First-principles data

TaWCr2P4 (space group Amm2), at p = 3 GPa by DFT-r2SCAN -> lattice parameter a 3.146 Å, b 6.246 Å, c 11.00 Å, mass density 9.105 g/cm3, mean nearest-neighbour (NN) spacing 2.365 Å, minimum first-shell distance around Cr 2.327 Å
B2NP (space group P-6m2) by rev-vdW-DF2 (remark: without LO-TO splitting) -> ω_max(Γ) 1335 1/cm
AgTaO3 (silver tantalate) (space group R-3c), +4.5% strain applied along the [1-100] axis by HSE06@PBE -> calculated Eg (direct) 3.772 eV
KCr3O8 (space group C2/m) by DFT-PBEsol -> largest local spin magnetic moment μ_spin 2.397 μ_B
ZnHgSSe (space group R3m), -2% strain applied along the [11-20] axis by Stillinger-Weber (force field) -> volume per atom 23.8 Å³/atom
MnBi2Se4, two-dimensional (2D) nanosheet by DFT-PBEsol -> mean nearest-neighbour (NN) spacing 2.767 Å, out-of-plane distance between the outermost atoms 10.02 Å, lattice parameter a 4.021 Å, mean bond length between the Se site and its 3 nearest neighbours 2.759 Å
AlB3P4 (space group Imm2) by GFN1-xTB (tight binding) -> density of states within about 0.2 eV of the Fermi energy 0.143 states/eV per atom
Mo2NbN3 (space group P-6), +0.75% strain applied along the [0001] axis by MACE-MPA-0 (machine-learned potential) -> volume per atom 11.1 Å³/atom
BaGeO3 (barium metagermanate) (space group Amm2) by DFT-PBEsol -> bulk modulus B0 73 GPa
ZrTiGe2 (space group Amm2), biaxially strained by +2% in the (001) plane by PET-MAD-S 1.6 (machine-learned potential) -> volume per atom 17.9 Å³/atom
rutile titanium(IV) oxide (space group P42/mnm) by LAK (remark: doubtful: it includes the strain energy of another functional's geometry) -> E_form -3.42 eV/atom; vs measured: formation enthalpy -943.9 kJ/mol (298 K, CODATA review of thermochemical data)
HfWO5 (space group I4mm) by DFT-PBEsol -> volume per atom 19.2 Å³/atom
Cd3ZnSe4 (space group P21) by DFT-PBE -> calculated Eg (direct) 0.813 eV
MnPS3 (manganese thiophosphate) (space group C2/m) by r2SCAN+rVV10 -> minimum first-shell distance around S 2.025 Å, d_max from S to its first coordination shell 2.026 Å
SrBi2Ta2O9 (space group I4/mmm), -3% biaxial strain in the (001) plane by SCAN -> calculated Eg 2.46 eV; vs measured: unstrained SrBi2Ta2O9 (Cmc21): band gap 3.94 eV (photoconductivity)
InAl2Sb3 (space group P1), +3% strain applied along the [001] axis by DFT-r2SCAN -> CBM effective mass 0.16 m₀